crystal & space group & system & lab value & functional & remark & result \\
\hline
LiAlO$_2$ & P4$_1$2$_1$2 & - & - & GGA-PBEsol & - & hole eff. mass (directional harmonic avg.) 2.507 m_0 \\
ordered Sr$_{0.5}$Ca$_{0.5}$ZrO$_3$ & P4/mmm & - & - & r²SCAN & - & enthalpy of formation -3.53 eV atom⁻¹ \\
PbMgSeTe & P3m1 & - & - & r²SCAN & - & hole eff. mass (directional harmonic avg.) 0.496 m_0 \\
LuFeTe$_3$ & Pm$\bar{3}$m & - & - & GGA-PBE & - & density of states within about 0.2 eV of the Fermi energy 1.266 states/eV per atom; spin polarisation near the Fermi level -47.82 %; largest local magnetic moment (spin contribution) 2.279 Bohr magnetons \\
Na$_4$NiO$_3$ & Cc & - & - & PBE+U & - & largest local magnetic moment (spin contribution) 1.630 Bohr magnetons \\
Co$_3$Pt & Pm$\bar{3}$m & external pressure of 5 GPa & - & GGA-PBEsol & - & total magnetic moment per atom 1.37 μB per atom \\
beta-Si$_3$N$_4$ & P6$_3$/m & +2.25% [0001] uniaxial strain & unstrained Si3N4 (amorphous): band gap 5.0 eV (stoichiometric) & AM05 & - & theoretical bandgap energy 3.68 eV \\
GaVCSn & P3m1 & - & - & GGA-PBEsol & - & density of states within about 0.2 eV of the Fermi energy 0.630 states/eV per atom; average Fermi velocity 2.498 10⁵ m/s; largest local magnetic moment (spin contribution) 0.000 Bohr magnetons \\
Sc2InGaSe6 & R3 & - & - & SevenNet-l3i5 (machine-learned potential) & - & enthalpy of formation -1.02 eV atom⁻¹ \\
Al3AsSb2 & P3m1 & -3% biaxial strain in the (10-10) plane & - & PET-OMAD-S (machine-learned potential) & - & V/N 26.0 A^3/atom \\
HfSn2GeO8 & Pmmm & +1.6% biaxial strain in the (100) plane & - & r²SCAN & - & V/N 11.8 A^3/atom \\
ZrCl4 & P2/c & at 4 GPa & - & DFT-LDA & doubtful & hole eff. mass (directional harmonic avg.) 1.089 m_0 \\
GaAlNAs & Pmm2 & - & - & WC & - & density of states within about 0.2 eV of the Fermi energy 0.165 states/eV per atom; average Fermi velocity 4.722 10⁵ m/s \\
WC-type NbN & - & -1% [0001] uniaxial strain & - & r²SCAN & without LO-TO splitting & maximum zone-center phonon frequency (no LO-TO splitting) 551 cm⁻¹ \\
Ba3Sc2O6 & I4/mmm & - & - & DFT-LDA & - & conduction-band effective mass 1.03 m_0 \\
Si$_3$Ge$_2$Sn & Imm2 & (001)-plane biaxial strain: +1%, cell clamped out of plane & - & HSE06@PBE & - & theoretical direct band gap 0.758 eV \\
YReRu2Si2 & Cmmm & - & - & WC & - & density of states within about 0.2 eV of the Fermi energy 0.822 states/eV per atom \\
Zn3S2Se & P3m1 & -2.4% biaxial strain in the (11-20) plane & - & GGA-PBE & - & conduction-band effective mass 0.15 m_0 \\
ZrMoSiGe & Pmmm & at 6 GPa & - & GGA-PBEsol & - & density of states within about 0.2 eV of the Fermi energy 0.535 states/eV per atom; average Fermi velocity 5.611 10⁵ m/s \\
zinc-blende InAs & F-43m & - & volume 27.79 Å³/atom (diffraction) & RPBE & - & V/N 30.7 A^3/atom \\
ThRu$_2$Ge$_2$ & I4/mmm & -0.8% [110] uniaxial strain & - & r²SCAN & - & lowest optical-branch frequency at the BZ center (negative for an imaginary mode) 88.11 cm⁻¹ \\
ordered W$_{0.5}$Mo$_{0.5}$S$_2$ & Pmma & external pressure of 2 GPa & W0.5Mo0.5S2 (alloy, P63/mmc) at ambient pressure: smallest direct gap 1.85 eV (photoluminescence) & r²SCAN & - & theoretical direct band gap 1.510 eV \\
ordered Hf$_{0.5}$Ti$_{0.5}$S$_2$ & P$\bar{3}$m1 & ε$_{biax}$ = -2% in the (0001) plane & - & r²SCAN+D3(BJ) & - & strain energy per atom 10.34 meV atom⁻¹; mean in-plane normal stress in the tension-positive convention -3.933 GPa \\
ordered Zn$_{0.5}$Cd$_{0.5}$S$_{0.5}$Se$_{0.5}$ & Pm & -1% [010] uniaxial strain & - & r²SCAN & - & conduction-band effective mass 0.14 m_0 \\
Ti$_6$BSi$_2$ & P$\bar{6}$2m & ε$_{biax}$ = +1% in the (0001) plane & unstrained Ti6BSi2 (P-62m): volume 14.86 Å³/atom (diffraction) & GGA-PBE & - & V/N 14.9 A^3/atom \\
Ga$_2$AlAs$_3$ & Imm2 & ε$_{biax}$ = -0.8% in the (001) plane & - & GGA-PBEsol & - & V/N 22.8 A^3/atom \\
GaAl$_6$PAs$_6$ & Imm2 & - & - & GGA-PBE & - & longest Al bond length in the first coordination shell 2.478 Å \\
orthorhombic BaI$_2$ & - & +0.75% [100] uniaxial strain & - & PBE0 & - & theoretical bandgap energy 5.16 eV \\
Zn2STe & R3m & -1.6% biaxial strain in the (0001) plane & - & GGA-PBEsol & - & unit-cell edge length a 3.982 Å; unit-cell edge length c 20.06 Å; theoretical density 5.253 g/cm³; mean nearest-neighbour (NN) spacing 2.387 Å; minimum distance from Zn to its nearest neighbors 2.304 Å; longest Zn bond length in the first coordination shell 2.621 Å \\
Li4TiS4 & I-42m & - & - & GGA-PBEsol & - & V/N 20.2 A^3/atom \\
MoFeIn & I4mm & on the lattice of MoFeAl & - & LAK & - & total magnetic moment per atom 0.58 μB per atom \\
InPO$_4$ & I4$_1$/amd & - & InPO4 (orthorhombic, Cmcm): refractive index 1.618 (middle principal value) & GGA-PBEsol & - & lowest optical-branch frequency at the BZ center (negative for an imaginary mode) 100.2 cm⁻¹; direction-averaged optical dielectric constant 3.475; orientationally averaged refractive index in the long-wavelength limit 1.864; birefringence Δn (n$_e$ − n$_o$) 0.072 \\